{"compound": "AgSc4AlSe8", "space_group": "P-42m", "system": "-2.4% axial strain in the [100] direction", "method": "DFT (LDA)", "electron effective mass [m0]": 2.37}
{"compound": "C5H13O3P", "space_group": "P21/c", "method": "SevenNet-0+D3(BJ) (machine-learned potential)", "average volume per atom [Å3/atom]": 9.0, "measured": "volume 8.98 Å³/atom (100 K, diffraction)"}
{"compound": "Na2TaNbO6", "space_group": "Imm2", "method": "DFT-PBEsol", "remark": "doubtful", "hole eff. mass (directional harmonic avg.) [m0]": 1.635}
{"compound": "α-PbO2", "system": "+1.6% axial strain in the [001] direction", "method": "DFT-PBEsol", "average volume per atom [Å3/atom]": 13.8, "measured": "unstrained PbO2 (Pbcn): volume 13.49 Å³/atom (diffraction)"}
{"compound": "CaCoNiGe2", "space_group": "P4_2/mmc", "method": "DFT-HSE06", "remark": "doubtful: it includes the strain energy of another functional's geometry", "ΔEf [eV/atom]": -0.47}
{"compound": "CuGa2PSe2", "space_group": "I-4m2", "system": "with the lattice vectors of CuGa2AsSe2", "method": "DFT-r2SCAN", "median optical transition energy E_med [eV]": 4.241}
{"compound": "Ge2H4O2SSe", "space_group": "Pc", "system": "at 4 GPa", "method": "HSE06+D3", "average volume per atom [Å3/atom]": 12.6}
{"compound": "BaNiC2O6", "space_group": "R-3m", "method": "DFT-PBEsol", "remark": "not the ground state; doubtful", "electron effective mass [m0]": 1.55}
{"compound": "Ba3RhC3N3", "space_group": "P6_3/m", "system": "at 6 GPa", "method": "DFT-PBEsol", "hole eff. mass (directional harmonic avg.) [m0]": 1.021}
{"compound": "oP10-FeB4", "system": "biaxial ε∥ = +3%, (001) plane", "method": "M11-L", "DOS near EF (about ±0.2 eV) [states/eV per atom]": 0.362}
{"compound": "Ba2NiSi3", "space_group": "P-62m", "method": "MS-PBEl", "remark": "doubtful: it includes the strain energy of another functional's geometry", "ΔEf [eV/atom]": -0.43}
{"compound": "Ir2PtMn", "space_group": "Pmmm", "system": "with the lattice vectors of Co2PtMn", "method": "PBEsol+DMFT", "largest local d moment surviving at long times in the paramagnet [μ_B]": 0.587, "max. instantaneous d moment [μ_B]": 2.083, "quasiparticle mass enhancement": 1.312}
{"compound": "MgTlO6Cl", "space_group": "P312", "method": "DFT-PBEsol", "DOS near EF (about ±0.2 eV) [states/eV per atom]": 0.512, "GH [GPa]": 32.98, "VRH Young's modulus [GPa]": 90.29, "elastic constant C11 [GPa]": 215.7, "elastic constant C12 [GPa]": 109.0, "elastic constant C13 [GPa]": 56.92}
{"compound": "ZrInAl2", "space_group": "P4/mmm", "method": "DFT (LDA)", "lowest zone-centre optic mode frequency (negative when imaginary) [1/cm]": 126.1}
{"compound": "Y3Cr5O12", "space_group": "Ia-3d", "method": "DFT-PBEsol", "DOS near EF (about ±0.4 eV) [states/eV per atom]": 0.390, "spin polarization near the Fermi level [%]": 93.97, "GH [GPa]": 25.02, "VRH Young's modulus [GPa]": 71.35, "elastic constant C11 [GPa]": 178.3, "elastic constant C12 [GPa]": 152.1}
{"compound": "rutile GeO2", "method": "GW (G₀W₀@PBE)", "calculated Eg (direct) [eV]": 3.263, "measured": "band gap 4.68 eV (rutile)"}